DFT results

We ran DFT (r2SCAN) on KTmS2 (R-3m) and found that its electronic dielectric constant is 4.44, its ionic permittivity is 6.49, its refr. index is 2.11, its n_max − n_min is 0.241, its normal-incidence reflectivity from ε∞ is 0.127 and its electronic polarizability αe is 12.8 Å³ per formula unit. We ran hybrid DFT (HSE06) on TiMo(PO4)3 (No. 161) and found that its electronic dielectric constant is 3.54, its refr. index is 1.88, its n_max − n_min is 0.061, its normal-incidence reflectivity from ε∞ is 0.094 and its electronic polarizability αe is 25.2 Å³ per formula unit. We ran r2SCAN and r2SCAN+rVV10 on YBi3S6 (No. 11) and found that its electronic dielectric constant is 9.65, its ionic permittivity is 24.2, its refr. index is 3.11, its n_max − n_min is 0.158, its normal-incidence reflectivity from ε∞ is 0.263 and its electronic polarizability αe is 44.4 Å³ per formula unit. We ran r2SCAN and r2SCAN+rVV10 on Sn2Sb2Te5 (P-3m1) and found that its electronic dielectric constant is 45.3, its ionic permittivity is 387, its refr. index is 6.73, its n_max − n_min is 1.249, its normal-incidence reflectivity from ε∞ is 0.549 and its electronic polarizability αe is 65.0 Å³ per formula unit. We ran hybrid DFT (HSE06) on AgBSe2 (No. 2) and found that its electronic dielectric constant is 5.40, its refr. index is 2.32, its n_max − n_min is 0.432, its normal-incidence reflectivity from ε∞ is 0.159 and its electronic polarizability αe is 13.6 Å³ per formula unit. When BaAgSeF (No. 129) is calculated with DFT (r2SCAN), the electronic dielectric constant is 5.08, the ionic permittivity is 9.01, the refr. index is 2.25, the n_max − n_min is 0.271, the normal-incidence reflectivity from ε∞ is 0.149 and the electronic polarizability αe is 12.4 Å³ per formula unit. When CaGeIrO6 (P-31c) is calculated with r2SCAN and HSE06, the electronic dielectric constant is 5.41, the ionic permittivity is 9.37, the refr. index is 2.33, the n_max − n_min is 0.566, the normal-incidence reflectivity from ε∞ is 0.159 and the electronic polarizability αe is 15.8 Å³ per formula unit. We ran DFT (r2SCAN) on CuCoGeS4 (No. 74) and found that its electronic dielectric constant is 13.1, its ionic permittivity is 3.00, its refr. index is 3.62, its n_max − n_min is 0.019, its normal-incidence reflectivity from ε∞ is 0.322 and its electronic polarizability αe is 21.9 Å³ per formula unit. When BaWF7 (No. 11) is calculated with r2SCAN+U and HSE06 (remark: has imaginary modes), the electronic dielectric constant is 2.42, the refr. index is 1.55, the n_max − n_min is 0.029, the normal-incidence reflectivity from ε∞ is 0.047, the electronic polarizability αe is 9.94 Å³ per formula unit and the highest longitudinal-optic (LO) polar mode frequency is 656 cm⁻¹. When C24H20BCs (No. 121) is calculated with r2SCAN and r2SCAN+rVV10, the electronic dielectric constant is 2.69, the ionic permittivity is 0.22, the refr. index is 1.64, the n_max − n_min is 0.018, the normal-incidence reflectivity from ε∞ is 0.059 and the electronic polarizability αe is 43.4 Å³ per formula unit. We ran r2SCAN+U and HSE06 on ZnCoGeO4 (No. 91) and found that its electronic dielectric constant is 3.82, its ionic permittivity is 6.30, its refr. index is 1.95, its n_max − n_min is 0.002, its normal-incidence reflectivity from ε∞ is 0.104 and its electronic polarizability αe is 8.40 Å³ per formula unit. When Zn5In2Te8 (I-4m2) is calculated with r2SCAN and r2SCAN+rVV10, the electronic dielectric constant is 8.42, the ionic permittivity is 3.23, the refr. index is 2.90, the n_max − n_min is 0.019, the normal-incidence reflectivity from ε∞ is 0.238 and the electronic polarizability αe is 78.1 Å³ per formula unit. We ran hybrid DFT (HSE06) on half-Heusler VCoGe and found that its electronic dielectric constant is 22.5, its refr. index is 4.74, its n_max − n_min is 0.000, its normal-incidence reflectivity from ε∞ is 0.425 and its electronic polarizability αe is 8.57 Å³ per formula unit. When LiGe2N3 (No. 36) is calculated with DFT (r2SCAN), the electronic dielectric constant is 4.81, the ionic permittivity is 4.30, the refr. index is 2.19, the n_max − n_min is 0.062, the normal-incidence reflectivity from ε∞ is 0.140 and the electronic polarizability αe is 8.87 Å³ per formula unit. We ran r2SCAN+U+rVV10 and HSE06 on VBr2 (No. 164) and found that its electronic dielectric constant is 3.79, its ionic permittivity is 0.94, its refr. index is 1.95, its n_max − n_min is 0.192, its normal-incidence reflectivity from ε∞ is 0.103 and its electronic polarizability αe is 8.83 Å³ per formula unit. We ran DFT (r2SCAN) on La2MgHfO6 (P21/c) and found that its electronic dielectric constant is 4.33, its ionic permittivity is 22.2, its refr. index is 2.08, its n_max − n_min is 0.042, its normal-incidence reflectivity from ε∞ is 0.123 and its electronic polarizability αe is 16.5 Å³ per formula unit. We ran hybrid DFT (HSE06) on Na8CeSi6O18 (No. 166) and found that its electronic dielectric constant is 2.57, its refr. index is 1.60, its n_max − n_min is 0.016, its normal-incidence reflectivity from ε∞ is 0.054 and its electronic polarizability αe is 34.6 Å³ per formula unit. We ran hybrid DFT (HSE06) on Lu2(CN2)3 (No. 155) and found that its electronic dielectric constant is 3.47, its refr. index is 1.86, its n_max − n_min is 0.552, its normal-incidence reflectivity from ε∞ is 0.091 and its electronic polarizability αe is 18.0 Å³ per formula unit. We ran DFT (r2SCAN) on Lu4Zr3O12 (No. 2) and found that its electronic dielectric constant is 4.30, its ionic permittivity is 16.0, its refr. index is 2.07, its n_max − n_min is 0.054, its normal-incidence reflectivity from ε∞ is 0.122 and its electronic polarizability αe is 30.2 Å³ per formula unit. We ran hybrid DFT (HSE06) on SrB4S7 (No. 31) and found that its electronic dielectric constant is 5.66, its refr. index is 2.38, its n_max − n_min is 0.033, its normal-incidence reflectivity from ε∞ is 0.167 and its electronic polarizability αe is 28.2 Å³ per formula unit. When lithium niobate-type MgTiO3 is calculated with DFT (r2SCAN), the electronic dielectric constant is 4.69, the ionic permittivity is 17.2, the refr. index is 2.17, the n_max − n_min is 0.113, the normal-incidence reflectivity from ε∞ is 0.136 and the electronic polarizability αe is 6.71 Å³ per formula unit. Measurements on MgTiO3 (geikielite (hexagonal), R-3) find a refractive index of 2.19 (mean index). We ran r2SCAN+U and HSE06 on Al3CrO6 (Pc) and found that its electronic dielectric constant is 3.56, its ionic permittivity is 6.52, its refr. index is 1.89, its n_max − n_min is 0.026, its normal-incidence reflectivity from ε∞ is 0.094 and its electronic polarizability αe is 9.69 Å³ per formula unit. We ran r2SCAN and r2SCAN+rVV10 on Pb3SnTe4 (No. 31) (remark: has imaginary modes) and found that its electronic dielectric constant is 14.5, its refr. index is 3.80, its n_max − n_min is 1.462, its normal-incidence reflectivity from ε∞ is 0.341, its electronic polarizability αe is 61.9 Å³ per formula unit and its highest longitudinal-optic (LO) polar mode frequency is 144 cm⁻¹. Experimentally, Sn0.25Pb0.75Te (alloy, Fm-3m) has an electronic permittivity of 38 (film, 300 K, infrared reflectivity). When CaZn2P2 (No. 164) is calculated with DFT (r2SCAN), the electronic dielectric constant is 9.65, the ionic permittivity is 7.85, the refr. index is 3.11, the n_max − n_min is 0.067, the normal-incidence reflectivity from ε∞ is 0.263 and the electronic polarizability αe is 16.8 Å³ per formula unit. When MgCdS2 (Cm) is calculated with DFT (r2SCAN), the electronic dielectric constant is 4.51, the ionic permittivity is 2.99, the refr. index is 2.12, the n_max − n_min is 0.009, the normal-incidence reflectivity from ε∞ is 0.129 and the electronic polarizability αe is 12.3 Å³ per formula unit. When ZnAu2O4 (No. 141) is calculated with hybrid DFT (HSE06), the electronic dielectric constant is 4.78, the refr. index is 2.19, the n_max − n_min is 0.532, the normal-incidence reflectivity from ε∞ is 0.138 and the electronic polarizability αe is 13.2 Å³ per formula unit. When KSrAsO4·8H2O (No. 109) is calculated with DFT (r2SCAN), the electronic dielectric constant is 2.31, the ionic permittivity is 2.71, the refr. index is 1.52, the n_max − n_min is 0.017, the normal-incidence reflectivity from ε∞ is 0.043 and the electronic polarizability αe is 21.5 Å³ per formula unit. We ran hybrid DFT (HSE06) on MnIn2Zr2S6 (No. 12) and found that its electronic dielectric constant is 8.58, its refr. index is 2.93, its n_max − n_min is 0.202, its normal-incidence reflectivity from ε∞ is 0.241 and its electronic polarizability αe is 45.4 Å³ per formula unit. When BaSeF6 (R-3m) is calculated with hybrid DFT (HSE06), the electronic dielectric constant is 2.52, the refr. index is 1.59, the n_max − n_min is 0.016, the normal-incidence reflectivity from ε∞ is 0.052 and the electronic polarizability αe is 9.94 Å³ per formula unit. We ran DFT (r2SCAN) on monoclinic RbTaO3 and found that its electronic dielectric constant is 3.47, its ionic permittivity is 12.5, its refr. index is 1.86, its n_max − n_min is 0.153, its normal-incidence reflectivity from ε∞ is 0.091 and its electronic polarizability αe is 8.98 Å³ per formula unit. We ran DFT (r2SCAN) on La3(SeO3)4F (P63mc) (remark: has imaginary modes) and found that its electronic dielectric constant is 2.96, its ionic permittivity is 4.89, its refr. index is 1.72, its n_max − n_min is 0.014, its normal-incidence reflectivity from ε∞ is 0.070 and its electronic polarizability αe is 34.6 Å³ per formula unit. When MgF2 (Pbcn) is calculated with hybrid DFT (HSE06), the electronic dielectric constant is 1.93, the refr. index is 1.39, the n_max − n_min is 0.009, the normal-incidence reflectivity from ε∞ is 0.027 and the electronic polarizability αe is 1.82 Å³ per formula unit. As measured, MgF2 (P42/mnm) has a refractive index of 1.378 (293 K) and a size of the birefringence of 0.012 (single crystal, green light, optically positive). As measured, MgF2 (rutile, P42/mnm) has an electronic permittivity of 1.9.